Simulation summary

crystal & space group & case & method & remark & result & experimental value \\
\hline
tetragonal Fe₅GaSi₂ & I4/mmm, tetragonal & lattice fixed to that of Fe₅GaGe₂ & PBEsol+DMFT & - & largest lasting moment of a d shell in the paramagnet 2.267 μB; largest instantaneous moment of a d shell 2.556 μB & - \\
L12 niobium trialuminide & - & - & DFT-PBEsol & - & theoretical band gap 0.00 eV & NbAl3 (phase not stated): band gap = 0 eV (metallic, no gap) \\
cubic MgNbFe₂ & Fm-3m, cubic & - & DFT-HSE06 & - & net moment 1.26 μB/atom & - \\
orthorhombic bismuth niobate & Cmc2₁, orthorhombic & biaxially strained by +1.5% in the (001) plane & DFT-r2SCAN & - & volume 14.2 Å³/atom & unstrained BiNbO4 (P-1): volume = 13.55 Å³/atom (diffraction) \\
trigonal La₂Au₆Al & P-3m1, trigonal & - & DFT-r2SCAN & - & bulk modulus 98 GPa & - \\
monoclinic Cu₅InF₈ & C2/m, monoclinic & - & DFT-r2SCAN & doubtful: it relaxed to a cell whose proportions differ from the given one's by over 8% & energy of formation -1.54 eV/atom & - \\
tetragonal Be₁₂V & I4/mmm, tetragonal & - & DFT (LDA) & doubtful: it includes the strain energy of another functional's geometry & energy of formation -0.09 eV/atom & - \\
Bi4O3Te3 & R3m & - & rev-vdW-DF2 & - & energy of formation -0.59 eV/atom & - \\